First-principles data

pyrite-type GeN2, ε_biax = +1% in the (001) plane; r²SCAN; volume: 8.7 Å³ per atom
UCoGa5 (P4/mmm), +3% uniaxial deformation along [001]; PET-OMat-S (machine-learned potential); volume: 17.6 Å³ per atom [experiment: unstrained UCoGa5 (P4/mmm): volume 17.21 Å³/atom (diffraction)]
LaGa3 (I4/mmm); GGA-PBEsol; volume: 21.0 Å³ per atom
Ca2TiO4 (P4122), +0.5% uniaxial deformation along [001]; HSE; volume: 13.6 Å³ per atom
C2Cl2FNS (P212121); HSE06+D3; volume: 20.9 Å³ per atom [experiment: volume 20.56 Å³/atom (193 K, diffraction)]
Ca2Nb2O7 (C2/m), ε_biax = +2% in the (001) plane; MACE-MPA-0 (machine-learned potential); volume: 16.9 Å³ per atom [experiment: unstrained Ca2Nb2O7 (Pna21): volume 12.72 Å³/atom (diffraction)]
MnFe3Co2Pt4 (Pmm2); r²SCAN; volume: 13.6 Å³ per atom
W2AlInSe8 (Cm); PET-OMAD-S (machine-learned potential); volume: 21.9 Å³ per atom
AgAlSTe (I212121); GGA-PBEsol; volume: 24.9 Å³ per atom
Ga4Al3As7 (R3); HSE; volume: 22.9 Å³ per atom
Mg3BN3 (P4/mmm); vdW-DF2; volume: 11.5 Å³ per atom [experiment: Mg3BN3 (P63/mmc): volume 12.46 Å³/atom (diffraction)]
Ti4MoN5 (I4/mmm); MACE-MPA-0 (machine-learned potential); volume: 9.7 Å³ per atom
CsPbCO3H (P-6m2), at 3 GPa; r²SCAN; volume: 16.9 Å³ per atom
LaPd2Zn2 (I4/mmm); HSE; volume: 19.7 Å³ per atom
Ge2Sn3S6Se4 (P3m1); PET-OMat-S+D3(BJ) (machine-learned potential); volume: 22.6 Å³ per atom
Hg4Zn3Te7 (R3m), R3m ordered phase, 14% dissimilar pairs; Stillinger-Weber (force field); volume: 31.3 Å³ per atom
Ti8FeCo3In4 (P1), at 4 gigapascals; PET-OMAD-S (machine-learned potential); volume: 15.7 Å³ per atom
NbTaGe (I4/mmm); GGA-PBEsol; volume: 17.0 Å³ per atom
InScPt2Ga2 (P-3m1), at 7.5 gigapascals; GGA-PBEsol; volume: 16.1 Å³ per atom
BaYAgSe3 (Cmcm), -1% biaxial strain in the (001) plane; GGA-PBEsol; volume: 25.6 Å³ per atom [experiment: unstrained BaYAgSe3 (Cmcm): volume 26.36 Å³/atom (diffraction)]
Cs2O (R-3m); HSE; volume: 37.7 Å³ per atom
Ta6MoW4Co (Imm2); BEEF-vdW; volume: 16.7 Å³ per atom
SnGeSeTe (Pm), ε_biax = -3% in the (001) plane; DFT-LDA (remark: doubtful: this method may have relaxed the cell to another structure than the given one); volume: 25.7 Å³ per atom
BaCaSn2O6 (R32); rigid-ion Morse (force field); volume: 13.4 Å³ per atom
Hf5Pd (Cmmm), +1% uniaxial deformation along [100]; r²SCAN; volume: 20.7 Å³ per atom
CoPt4 (I4/mmm), -1.6% biaxial strain in the (001) plane; MACE-MPA-0 (machine-learned potential); volume: 14.7 Å³ per atom
BaMoWO6 (P312); r²SCAN; volume: 15.5 Å³ per atom
Zr3TaSb2As2 (P-6m2); GGA-PBEsol; volume: 21.1 Å³ per atom
MgCdZn4P4 (C2/m); r²SCAN; volume: 17.8 Å³ per atom
Fe2CoNi (P4/mmm); GGA-PBEsol; volume: 10.8 Å³ per atom
B2NP (Pmn21); SOGGA11; volume: 8.5 Å³ per atom
InGaTeS5 (P1); GGA-PBEsol; volume: 26.2 Å³ per atom